Hf4Ir3Cu (space group I4/mmm); r2SCAN; spectral extent of optical hyperbolicity: 0.00 eV; mean imaginary part of the interband dielectric function from 800 to 2500 nm: 40
Cs3KTl2Br6 (space group C2/m); r²SCAN+rVV10; effective mass of electrons: 0.63 m₀
B2 EuS; r2SCAN; mean atomic volume: 23.0 Å³/atom [experiment: EuS (Fm-3m): volume = 26.58 Å³/atom (diffraction)]
C10H9BrO5 (space group P-1); r²SCAN+rVV10; bulk/shear modulus ratio: 2.88; v_l: 3.17 km/s; shear-wave speed c_s: 1.54 km/s; mean sound velocity v_m: 1.73 km/s; Debye temperature T_D: 243 K; minimum lattice thermal conductivity κ_min: 0.77 W/m·K
Sc3TiCu4 (space group P4/mmm); r2SCAN; magnon bandwidth: 153 meV
Ca2Ti6O11N2 (space group Cm); r2SCAN; average Bader charge of Ca: 1.66 e; average Bader charge of Ti: 2.25 e; average Bader charge of O: -1.26 e; average Bader charge of N: -1.46 e
Pu2OSeBr2 (space group Pmc21); r²SCAN+rVV10 shifted to the HSE06 gap; long-wavelength limit of the optical refractive index n_∞: 2.32; ε_∞: 5.40; real refractive index (589 nm): 2.79; optical birefringence (λ → ∞): 0.176; birefringence value (Δn) at λ = 589 nm: 0.733; photon energy hν at the 1 per micron onset of direct absorption: 1.94 eV
GaGeS3 (space group C2/m); r²SCAN+rVV10; Ge quadrupolar coupling magnitude: 3.00 MHz; highest Ge NQR frequency: 0.493 MHz